DFT results

Ca1 O4 W1 in I41/a, #88, +3.38% shear strain between [110] and [001]
functional: LDA
calculated smallest direct gap: 4.034 eV

Ga2 O5 Zn2 in R3m, #160
functional: LDA
calculated smallest direct gap: 1.125 eV

Be1 Cd3 Se4 in R3m, #160
functional: HSE12s
calculated smallest direct gap: 1.884 eV

Ca1 I1 O6 Rh1 in P312, #149
functional: mTASK
calculated smallest direct gap: 2.765 eV

Ga1 In4 Sb5 in I-4, #82
functional: HSE
calculated smallest direct gap: 0.337 eV
hole mass (harmonic mean over directions): 0.048 m_e
experiment: Ga0.2In0.8Sb (alloy, F-43m): band gap 0.23 eV (polycrystal, 300 K, electrical and optical)

AlTaO4 in Cmmm, on the lattice of GaTaO4
functional: HSE
calculated smallest direct gap: 3.468 eV

Al4 As1 B2 Sb5 in P3m1, #156, +4.5% shear strain between [0001] and [1-100]
functional: HSE
calculated smallest direct gap: 0.391 eV

Cd1 K2 Mg1 P2 in P-4m2, #115, on the lattice of K2MgCdAs2
functional: vdW-DF-C09
calculated smallest direct gap: 0.884 eV

Ni1 O6 Sr1 Te1 in P312, #149, +2.4% biaxial strain in the (0001) plane
functional: GGA-PBEsol
calculated smallest direct gap: 1.069 eV

InCdF3 in Pm-3m
functional: evGW@r²SCAN
calculated smallest direct gap: 6.289 eV

Al1 N1 in F-43m, #216, +1.12% shear strain between [110] and [001]
functional: evGW@r²SCAN
calculated smallest direct gap: 6.728 eV
experiment: Al1 N1 (F-43m): smallest direct gap 5.93 eV (film, spectroscopic ellipsometry)

H1 Hg1 P1 Si1 in P3m1, #156
functional: LDA
calculated smallest direct gap: 1.379 eV

LaGaF6 in Fm-3m
functional: BEEF-vdW
calculated smallest direct gap: 5.957 eV

Ag3TaS3Se in R3m
functional: HSE
calculated smallest direct gap: 3.288 eV
hole mass (harmonic mean over directions): 0.751 m_e

Ag1 C2 Cs1 in P4/mmm, #123
functional: DD-r²SCANH
calculated smallest direct gap: 4.681 eV

Cu1 In2 P1 Se2 in I-4m2, #119, at 2 GPa
functional: GW (G0W0 from HSE06)
calculated smallest direct gap: 0.653 eV